We ran Stillinger-Weber (force field) on ordered ZnTe0.5S0.5 (space group P-4m2, No. 115) and found that its volume is 24.2 Å³/atom. We ran PET-OMat-S (machine-learned potential) on SnGeSb2 (space group I-42d) and found that its volume is 26.8 Å³/atom. We ran MACE-MPA-0 (machine-learned potential) on NaO3RbTi (space group C2/c, No. 15) and found that its volume is 15.5 Å³/atom. We ran PBE+D3(BJ) on HfZrSe2Te2 (space group P2/m) and found that its volume is 26.5 Å³/atom. When CdMgS3Zn (space group C2221, No. 20) is calculated with GGA-PBEsol, the volume is 22.1 Å³/atom. We ran GGA-PBEsol on ordered W0.5Mo0.5O3 (space group P21, No. 4) and found that its volume is 13.7 Å³/atom. We ran r2SCAN+rVV10 on galena (PbS) (space group Fm-3m) and found that its volume is 26.3 Å³/atom. Experiment gives PbS (Fm-3m) a volume of 26.15 Å³/atom (diffraction). We ran GGA-PBEsol on CsSi (space group Cmcm) and found that its volume is 36.4 Å³/atom. Measurements on CsSi (P-43n) find a volume of 38.53 Å³/atom (293 K, diffraction). When B2FeMn (space group Pmc21, No. 26) is calculated with MACE-MPA-0 (machine-learned potential), the volume is 7.9 Å³/atom. When arsenopyrite (AsFeS) is calculated with MACE-MPA-0 (machine-learned potential), the volume is 14.4 Å³/atom. Experiment gives AsFeS (P21/c) a volume of 14.62 Å³/atom (diffraction). When CsRb7O4 (space group P-43m) is calculated with GGA-PBEsol, the volume is 25.7 Å³/atom. When RuFe2Pd (space group P4/mmm) is calculated with GGA-PBEsol (remark: not the ground state), the volume is 13.0 Å³/atom. We ran rigid-ion Morse (force field) on MgO3Si (space group C2/m, No. 12) and found that its volume is 9.5 Å³/atom. As measured, MgO3Si (Pbca) has a volume of 10.41 Å³/atom (diffraction). When RuCu2 (space group I4/mmm) is calculated with GGA-PBE, the volume is 12.7 Å³/atom. When Ag2S (space group Cmcm, No. 63) is calculated with GGA-PBEsol, the volume is 19.3 Å³/atom. In experiments on Ag2S (P21/c), the volume is 17.97 Å³/atom (diffraction). We ran PET-OMat-S (machine-learned potential) on CoFePd2 (space group Pmmm, No. 47) and found that its volume is 13.6 Å³/atom. When TaW (space group C2/m, No. 12) is calculated with EAM (force field), the volume is 16.8 Å³/atom. We ran GGA-PBEsol on Al2As2GaP (space group P1, No. 1) and found that its volume is 22.0 Å³/atom. We ran PET-MAD-S 1.6+D3(BJ) (machine-learned potential) on Se2SnZn (space group R3m, No. 160) and found that its volume is 27.3 Å³/atom. When Ni3Sb2Sn2 (space group C2/m, No. 12) is calculated with GGA-PBE, the volume is 18.6 Å³/atom. When sulvanite Cu3S4V is calculated with LAK, the volume is 20.6 Å³/atom. Experiment gives it a volume of 19.59 Å³/atom (diffraction). When Ag6BiSbSe6 (space group R3) is calculated with PET-OMAD-S+D3(BJ) (machine-learned potential), the volume is 21.6 Å³/atom. We ran PET-OMat-S (machine-learned potential) on InAlN2 (space group P3m1) and found that its volume is 13.2 Å³/atom. We ran GGA-PBE on MgCdHgZnTe4 (space group C2) and found that its volume is 34.2 Å³/atom. When CdO6Sn2Zn (space group R3, No. 146) is calculated with r²SCAN, the volume is 12.2 Å³/atom. We ran PET-OMAD-S (machine-learned potential) on spinel MgSe4Y2 and found that its volume is 27.4 Å³/atom. We ran MACE-MPA-0 (machine-learned potential) on InN3Zr2 (space group Immm, No. 71) and found that its volume is 12.5 Å³/atom. When FeO4Ta (space group P21/c, No. 14) is calculated with GGA-PBEsol (remark: not the ground state), the volume is 11.1 Å³/atom. When SiTeZr (space group P4/nmm, No. 129) is calculated with LDA, the volume is 20.4 Å³/atom. As measured, it has a volume of 21.66 Å³/atom (295 K, diffraction). We ran r²SCAN on AsLaTe (space group Pnma, No. 62) and found that its volume is 28.9 Å³/atom. Measurements on it find a volume of 28.05 Å³/atom (153 K, diffraction). When Mg5O6Zn (space group P31m, No. 157) is calculated with MACE-MPA-0 (machine-learned potential), the volume is 12.2 Å³/atom. When CoCu4 (space group C2/m, No. 12) is calculated with SevenNet-0 (machine-learned potential), the volume is 11.7 Å³/atom.